Computed values

We ran r2SCAN+rVV10 on the CaGdMg2 (001) surface in P4/mmm and found that its surface energy per unit area is 0.82 J/m^2. We ran r2SCAN+rVV10 on Ba(N3)2 in P21/m and found that its net spin moment is 0.00 μ_B/atom. We ran r2SCAN+rVV10 on rhombohedral As2Te3 and found that its ρ is 6.24 g/cc, its energy above the lowest-energy combination of other phases is 17 meV per atom and its cohesive energy per atom is 2.72 eV atom⁻¹. As measured, As2Te3 (C2/m) has a cohesive energy of 2.64 eV per atom (heats of formation). As measured, As2Te3 (monoclinic, C2/m) has a density of 6 g/cm³ (single crystal, 293 K). When CaY2O4 in Fd-3m is calculated with HSE, the formation enthalpy is -3.47 eV atom⁻¹. We ran HSEsol on Ag16ZnBe7Si8Te32 in I-4 and found that its formation enthalpy is -0.24 eV atom⁻¹. When Mg24Ni7FeO32 in Pm-3m is calculated with r2SCAN+U, the net spin moment is 0.03 μ_B/atom. We ran r2SCAN+rVV10 on the (010) surface of Ba3BiAs4 in Immm (remark: perhaps lowered by a distortion) and found that its surface energy per unit area is 0.55 J/m^2. When the CdAlSbTe (11-20) surface in R3m is calculated with r²SCAN, the ionisation energy is 5.29 eV. When Cd5OS4 in I-4m2 is calculated with r²SCAN, the net spin moment is 0.00 μ_B/atom. We ran r²SCAN on the (10-17) surface of Rb4HgP2 in R-3m and found that its surface energy per unit area is 0.25 J/m^2. We ran r²SCAN on the Zr4Al3 (10-13) surface in P6/mmm and found that its work function φ is 3.88 eV. When CaNb3O6 in Immm is calculated with HSE (remark: the magnetic order is undecided), the maximum local moment m_max is 0.20 μB and the Js is 0.00 T. We ran r²SCAN on double perovskite Ca3TeO6 and found that its separation between the STH level and the top of the valence band is 1.92 eV and its hole self-trapping energy is 0.73 eV. We ran HSE on BiSb3Te6 in R3m and found that its calculated band gap is 0.54 eV. Experiment gives BiSb3Te6 (alloy, R-3m) a band gap of 0.17 eV (FTIR absorption edge). When Sr2Au6Si3 in P-62m is calculated with r²SCAN, the bulk modulus B0 is 83 GPa. When the (331) surface of Pd2TiIn in Fm-3m is calculated with r²SCAN, the surface energy per unit area is 1.53 J/m^2. When NdRhZn in Pnma is calculated with r²SCAN, the formation enthalpy is -0.69 eV atom⁻¹. We ran r²SCAN on the (010) surface of CaPtCd2 in Cmcm and found that its work function φ is 3.04 eV. When the Ni2InGe (101) surface in P21/m (nonmagnetic calculation) is calculated with r²SCAN, the work function φ is 4.22 eV. We ran a hydrogen-like model (on r2SCAN+rVV10's band mass) on Zn incorporated on the In sublattice in CuAu-ordered In0.5Ga0.5Sb (remark: a hydrogen-like estimate) and found that its defect acceptor level above the valence band edge is 0.02 eV and its distance of the deepest charge transition level from the closer band edge is 0.02 eV. When zircon-type ScAsO4 in I41/amd (start: r²SCAN) is calculated with G₀W₀@r2SCAN, the smallest direct energy gap from single-shot GW with r²SCAN orbitals and eigenvalues is 6.98 eV and the minimum direct gap minus fundamental gap from G0W0 on top of r2SCAN is 0.00 eV. We ran r²SCAN on the ordered Hf0.5Zr1.5C (0001) surface in R-3m and found that its work function φ is 4.47 eV. We ran r²SCAN on the (10-10) surface of MoCoP2 in P63/mmc (no spin) and found that its surface energy per unit area is 2.12 J/m^2. We ran r²SCAN on Ca2Ta8O11 in I4/mmm and found that its net spin moment is 0.00 μ_B/atom.